First-principles data

| Compound | Space group | Functional | Cell volume per atom [A^3/atom] | observed |
|---|---|---|---|---|
| CuBaAsF | P4/nmm | r²SCAN | 20.4 | - |
| strontium copper germanide Sr3Cu2Ge4 | C2/m | r²SCAN | 23.8 | - |
| CoNi5Rh4 intermetallic | C2/m | r²SCAN | 12.1 | - |
| AcMgSnBr | R-3m | r2SCAN+rVV10 | 32.6 | - |
| RhCuZn6 intermetallic | Pmm2 | r²SCAN | 13.3 | - |
| YPt6Sn intermetallic | P4/mmm | r²SCAN | 16.8 | - |
| HfRhAu2 intermetallic | Pmmn | r²SCAN | 16.9 | - |
| strontium gold antimonide SrAu2Sb2 | P4/nmm | r2SCAN+rVV10 | 25.5 | - |
| indium iodate | R-3 | r2SCAN+rVV10 | 14.8 | volume 15.03 Å³/atom (293 K, diffraction) |
| barium bismuth telluride Ba2BiTe | Cmcm | r2SCAN+rVV10 | 42.7 | - |
| lead vanadium fluoride PbVF7 | P-1 | r2SCAN+rVV10 | 12.7 | - |
| lutetium molybdenum antimonide Lu6MoSb2 | P-62m | r2SCAN+rVV10 | 25.5 | volume 25.83 Å³/atom (diffraction) |
| La2OC2N4 | C2/c | r²SCAN | 13.9 | volume 13.86 Å³/atom (diffraction) |
| Cu18Ga | R-3 | r²SCAN | 11.6 | - |
| K3PrSb2O6 | P-3m1 | r²SCAN | 19.8 | - |
| C6H6CuN5 | Pmmn | r2SCAN+rVV10 | 11.5 | volume 12.19 Å³/atom (100 K, diffraction) |
| rubidium cerium copper fluoride Rb2CeCu3F12 | R-3m | r2SCAN+U | 16.0 | - |
| YAg5Ga7 intermetallic | Imm2 | r²SCAN | 17.9 | - |
| Pa2N3H | C2/m | r²SCAN | 13.2 | - |
| Ge2SiF8 | C2/m | r2SCAN+rVV10 | 13.4 | - |
| SrCaZn2In2 | P-3m1 | r²SCAN | 25.5 | - |
| strontium scandium sulfide SrSc4S6 | Cmcm | r²SCAN | 20.2 | - |
| dysprosium scandium sulfide Dy3Sc2S7 | C2/m | r²SCAN | 21.1 | - |
| CoNi2 | Immm | r²SCAN | 10.6 | - |